Simulation summary

In2TeSe in R3m, #160, nanosheet, 2 ML
functional: r²SCAN+D3(BJ)
remark: doubtful
conduction band minimum below the vacuum level: 4.12 eV

SnHf2SiO8 in I-4m2, #119, point defect Bi(Hf) (4-fold site), 1/4 substitution
functional: MACE-MPA-0 (machine-learned potential)
energy of substitution: 7.90 eV

marcasite FeTe2 in Pnnm, #58
functional: LDA (VWN)
electronic density of states near the Fermi level (within about 0.4 eV): 0.304 states/eV per atom

MnGeCl6 in R3, #146, nanosheet, 2 ML
functional: rev-vdW-DF2
valence band maximum below the vacuum level: 6.41 eV

SiGe (100) in Pmma, #51, slab thickness 9.8 Å, H-passivated
functional: PBE
calculated smallest valence-to-conduction band gap at the same k-point: 1.131 eV

B2 AlPt in Pm-3m
functional: PBEsol
volume per atom: 14.3 Å3/atom

Ag2CaP2 (100) in I4/mmm, #139, 8.4 Å thick
functional: SevenNet-l3i5 (machine-learned potential)
surface energy: 0.61 J/m2

Al3NiRu2 in Cmmm, #65
functional: PBEsol
lattice parameter a: 4.107 angstrom
lattice parameter b: 12.35 angstrom
lattice constant c: 3.024 angstrom
crystallographic density Dx: 7.399 g/cc
nearest-neighbor distance averaged over all atoms: 2.524 angstrom
minimum interatomic distance: 2.498 angstrom

Pt2GeSi in Pmn21
functional: PET-OMAD-S (machine-learned potential)
minimum optical phonon frequency ω_min at the Γ point (imaginary modes negative): 30.54 1/cm

InS in C2/m, sheet, 2 layers
functional: r²SCAN+D4
cleavage energy Ecl: 0.41 J/m2

PbAl2O4 in Ama2
functional: PBEsol
lattice parameter a: 8.465 angstrom
lattice parameter b: 9.209 angstrom
lattice constant c: 5.093 angstrom
crystallographic density Dx: 5.439 g/cc
nearest-neighbor distance averaged over all atoms: 1.837 angstrom
Pb–neighbour distance averaged over the 3 closest atoms: 2.377 angstrom
experiment: a = 8.458, b = 9.234, c = 5.07 Å (diffraction, on the paper's own axes); PbAl2O4 (P21): density = 5640 kg/m³

Cu2NiCo3 in C2/m, #12
functional: PBE
volume per atom: 11.2 Å3/atom